| Compound | Symmetry | Method | Result | experiment |
|---|---|---|---|---|
| trigonal KMnScF₆ | P3̄1c, no. 163 | r²SCAN+U | hole eff. mass (ab plane) 26 m₀ | - |
| tetragonal La₂Co₃RuP₄ | P4̄m2, no. 115 | r2SCAN meta-GGA | G 91.7 GPa; modulus of elasticity 230 GPa; Poisson's ratio (μ) 0.25; ρ 7.35 g/cc; bulk modulus 155 GPa; universal anisotropy 0.18 | - |
| monoclinic Li₂SeO₄·H₂O | P2₁, no. 4 | r2SCAN meta-GGA | electron occupation of the 1s subshell per hydrogen atom 0.4; DOS-weighted average of E − E_VBM over occupied H 1s states -6.16 eV; electron occupation of the 4p subshell per selenium atom 1.4; DOS-weighted average of E − E_VBM over occupied Se 4p states -4.88 eV; electron occupation of the 2p subshell per oxygen atom 5.0; DOS-weighted average of E − E_VBM over occupied O 2p states -1.97 eV | - |
| LiCdPO4 | Pna21 | r2SCAN meta-GGA | V/N 11.6 Å^3/atom | volume 11.54 Å³/atom (diffraction) |
| monoclinic Hf₄NiAuP₂ | Pm, no. 6 | r2SCAN meta-GGA | plasma frequency 2.93 eV; vF,rms 3.17 ×10⁵ m/s; ρ·λ 20.4 ×10⁻¹⁶ Ω m²; plasma frequency along the direction where it is lowest 1.67 eV; ħω_p (max) 4.34 eV; ρ × λ (best axis) 9.87 ×10⁻¹⁶ Ω m² | - |
| monoclinic Sr₂Al₂GeO₇ | P2₁, no. 4 | r2SCAN meta-GGA | elastic stiffness constant C11 155 GPa; elastic stiffness constant C12 58.1 GPa; elastic stiffness constant C13 57.4 GPa; elastic stiffness constant C22 186 GPa; elastic stiffness constant C23 74.5 GPa; elastic stiffness constant C33 184 GPa | - |
| tetragonal La₂MgCo₅B₂ | P4/mbm, no. 127 | r2SCAN meta-GGA | electron occupation of the 5d subshell per lanthanum atom 2.7; band center ε_5d − EF of occupied La states -2.64 eV; electron occupation of the 4f subshell per lanthanum atom 0.3; band center ε_4f − EF of occupied La states -1.56 eV; electron occupation of the 3d subshell per cobalt atom 7.9; band center ε_3d − EF of occupied Co states -1.77 eV | - |
| trigonal Hg₃SnSe₂F₆ | P3̄m1, no. 164 | r²SCAN+rVV10 | closest Sn–F contact distance 1.97 angstrom; closest Hg–Se contact distance 2.49 angstrom | - |